Simulation summary

When TlCuHfS3 in Cmcm is calculated with r²SCAN+rVV10, the bulk modulus B0 is 52 GPa.
We ran r²SCAN+U on Cu7Mn11O24 in P1, no. 1 and found that its ρ is 5.44 g/cc, its formation energy with respect to competing phases is 26 meV per atom and its DOS(EF) is 0.18 per eV per atom.
We ran r2SCAN on NiGa2Se4 in P-3m1, no. 164 and found that its ρ is 5.24 g/cc, its formation energy with respect to competing phases is -17 meV per atom and its atomization energy per atom is 3.54 eV per atom.
We ran the study of adsorption in the RPA (on RPBE's orbitals and structures) on the (001) face of TmPd6Bi in P4/mmm, no. 123 and found that its energy of on-top CO relative to the most favourable alternative site in the random-phase approximation is 0.42 eV.
We ran r2SCAN on the (101) face of ZrCoAs in Pnma, no. 62 and found that its surface energy is 1.68 J m-2.
When Ca2AlNbO6 in P21/c, no. 14 is calculated with HSE06, the calculated electronic band gap is 5.10 eV.
We ran r²SCAN+rVV10 on Sr8Bi5As in I-4 and found that its ρ is 6.06 g/cc, its formation energy with respect to competing phases is 35 meV per atom, its atomization energy per atom is 3.37 eV per atom and its DOS(EF) is 0.75 per eV per atom.
We ran r2SCAN on the (010) surface of HfZrIr in Pnma (remark: on (010), O next to Hf and Zr, H to Ir and Zr) and found that its final-state energy for H2O dissociation onto adjacent sites (r2SCAN) is -3.72 eV.
When LiZnAsO4 in R3, no. 146 (pH: 7) is calculated with a Pourbaix diagram (r²SCAN+rVV10, with tabulated energies of ions and oxides), the energy above the Pourbaix hull at pH = 7 and E = 1.23 V is 0.10 eV per atom, the fraction of non-O, non-H atoms dissolved or released as gas at pH 7 and 1.23 V is 44 % and the Pilling–Bedworth ratio for the O-containing solids formed at pH 7 and 1.23 V is 1.1.
When HgGeTe in P3m1, no. 156 is calculated with r²SCAN+rVV10, the ρ is 8.21 g/cc, the formation energy with respect to competing phases is 131 meV per atom, the atomization energy per atom is 2.41 eV per atom and the DOS(EF) is 0.21 per eV per atom.
We ran G0W0 from r²SCAN on Sr3Nb2O8 in R-3m (gap: G0W0, wavelength: 589, thickness: 500) and found that its calculated Eg (G0W0, target gap for shifting the spectrum) is 6.47 eV.
We ran r2SCAN on TaMnPt2 in I4/mmm, no. 139 and found that its formation enthalpy is -0.69 eV per atom.